Compound & Symmetry & Case & Theory & Calculated Eg [eV] & measured \\
\hline
Ag5Al(0 1 0) surface & Cmmm & 12.1 Å thick film & HISS & 0.00 & - \\
Nb3W3Mo2 & Immm & (100) surface, 9.0 Å film & optB88-vdW & 0.00 & - \\
CaO3Zr(0001) surface & R-3 & 10.1 Å thick film & HSE12s & 4.75 & - \\
Pb4SnTe5(1 0 0) surface & I4/mmm & 9.1 Å thick film & HSE06 & 1.09 & Pb0.8Sn0.2Te (alloy, Fm-3m): band gap = 0.21 eV (300 K, p-type, near-surface region, from extrapolation of capacitance curve, electrolyte capacitance-voltage) \\
HfZn3Zr2 & P4/mmm & - & r²SCAN+SOC & 0.00 & - \\
AlF6LiRb2(11-20) surface & P-3m1 & 11.7 Å thick film & PBEsol & 5.82 & - \\
RhIn2 & Fm-3m & (111) surface, 7.2 Å film & LDA & 0.00 & - \\
Ba5GaZn4(1 1 0) surface & P4/mmm & 11.3 Å thick film & LDA & 0.00 & - \\
ZnGa4Al5 & P2/m & (110) surface, 8.1 Å film & PBEsol & 0.00 & - \\
Ba4GeO12Sn3 & P1 & - & r2SCAN & 2.89 & - \\
CdSe2Zn(1 0 0) surface & Pmn21 & 6.2 Å thick film & r2SCAN & 2.36 & bulk CdSe2Zn (alloy, F-43m): band gap = 2.1 eV (experimental value quoted from Adachi's 2009 compilation) \\
Ni2P2Yb(1 0 0) surface & I4/mmm & 5.8 Å thick film & HSE06 & 0.00 & - \\
La2RuFeSi4 & Amm2 & (010) surface, 6.3 Å film & PBEsol & 0.00 & - \\
CoFe2MnNi6 & P21/m & - & HSE06 & 0.00 & - \\
CoIr3(1 0 0) surface & Imm2 & 4.0 Å thick film & PBEsol+DMFT & 0.00 & - \\
CCsNSe(0 1 0) surface & Pnma & 9.5 Å thick film & WC & 3.97 & - \\